Computed values

MACE-MPA-0 (machine-learned potential) predicts that Ca3GaO (Pm-3m) (remark: without LO-TO splitting) has a highest zone-center phonon of 264 cm⁻¹.
MACE-MPA-0+D3(BJ) (machine-learned potential) gives Sn2AuI7 (P-1) a shear modulus (Hill average) of 6.93 GPa, a Young's modulus (Hill average) of 17.78 GPa, a highest zone-centre vibration of the computed cell of 171.1 cm⁻¹, a Poisson's ratio (Hill average) of 0.282, a longitudinal speed of sound in a polycrystal of 1.981 km/s and a transverse speed of sound in a polycrystal of 1.091 km/s.
r2SCAN+SOC gives Ti3NbAl2 (P-3m1) a density of states within about 0.2 eV of the Fermi level of 0.957 states/eV per atom.
r2SCAN+SOC predicts that Ga2Al2P3Bi (P3m1) has a density of states within about 0.2 eV of the Fermi level of 0.122 states/eV per atom.
r2SCAN gives MgYAuCu (F-43m) (remark: doubtful: two programs disagree under PBEsol) an electron-phonon coupling constant λ of 0.748.
r2SCAN+rVV10 gives Fe3AlNi2 (P3m1) a magnetic moment of 1.56 μB per atom.
PBEsol predicts that Mn2CoAl (F-43m) (under biaxial strain of -1.5% in the (110) plane) (remark: doubtful) has a lowest optical phonon at the zone centre (negative if imaginary) of 257.5 cm⁻¹.
PBEsol gives Sc2C (discandium carbide) (I41/amd) (remark: doubtful) a phonon-limited resistivity at 300 K of 64.6 μΩ cm.
HSE06 predicts that CdNi2Si2 (I4/mmm) has a density of states within about 0.2 eV of the Fermi level of 0.376 states/eV per atom.
PBEsol gives CoIrNi2Cu8 (I4/mmm) a bulk modulus of 197 GPa.
Stillinger-Weber (force field) gives Hg2Cd3S2Te3 (Imm2) a volume of 30.0 Å³ per atom.
PBEsol predicts that Fr2K2OI2 (I4/mmm) has a lowest optical phonon at the zone centre (negative if imaginary) of 26.95 cm⁻¹.
rVV10 gives CdI2-type titanium(IV) telluride ([1-100]–[11-20] shear strain: +3%) a theoretical band gap of 0.00 eV. In the lab, unstrained TiTe2 (P-3m1) shows a band gap of 0 eV (metallic, no gap).
PET-OMat-S (machine-learned potential) gives InAlN2 (P3m1) (under uniaxial strain of -1.5% in the [0001] direction) a volume of 13.2 Å³ per atom.
PET-OMAD-S (machine-learned potential) predicts that Sn4STe3 (R-3m) (under uniaxial strain of +1% in the [11-20] direction) has an energy relative to the unstrained cell of 0.359 meV/atom and a uniaxial stress, positive in tension of 0.378 GPa.
PBEsol gives Ca2OTe (P4/nmm) a static dielectric constant of 14.5.
r2SCAN predicts that Zr2TiAu (P4/mmm) (+1.6% biaxial strain in (100), no Poisson relaxation) has a mean distance to the nearest neighbour of 3.033 Å, a shortest distance from Au to its first shell of neighbours of 3.025 Å and a longest distance from Au to its first shell of neighbours of 3.200 Å.
r2SCAN+D3(BJ)-ATM predicts that ZrRh2Zn (Fm-3m) has a density of states within about 0.2 eV of the Fermi level of 0.208 states/eV per atom, a mean Fermi velocity of 4.875 10⁵ m/s, a Drude plasma energy (mean over directions) of 3.013 eV and a resistivity times mean free path, ρλ (mean over directions) of 32.41 10⁻¹⁶ Ω m².
HLE16 predicts that GaAsSiS (P3m1) has a mean electronic relative permittivity of 6.649 and a long-wavelength refractive index (mean over directions) of 2.579.
r2SCAN predicts that Ag2CdGeTe4 (I-42m) has a lattice constant a of 6.361 Å, a lattice constant c of 12.76 Å, a density of 5.863 g/cm³, a mean distance to the nearest neighbour of 2.693 Å and a mean distance from Te to its 4 nearest neighbours of 2.760 Å.
HISS gives Mg6Ga3Si2Ge (C2) (-2.4% biaxial strain in (001), no Poisson relaxation) a density of states within about 0.4 eV of the Fermi level of 0.146 states/eV per atom, an energy relative to the unstrained cell of 12.85 meV/atom and a mean in-plane stress, positive in tension of -4.677 GPa.
GFN1-xTB (tight binding) predicts that GaAl3P3As (P3m1) has a volume of 21.7 Å³ per atom.
PET-MAD-S 1.6 (machine-learned potential) gives MgMo2S4 (Fd-3m) a volume of 18.8 Å³ per atom.
LDA predicts that SnSTe (I212121) (under uniaxial strain of -3% in the [100] direction) (remark: doubtful: it relaxed to a cell whose proportions differ from the given one's by over 8%) has an energy relative to the unstrained cell of 2.662 meV/atom and a uniaxial stress, positive in tension of -0.895 GPa.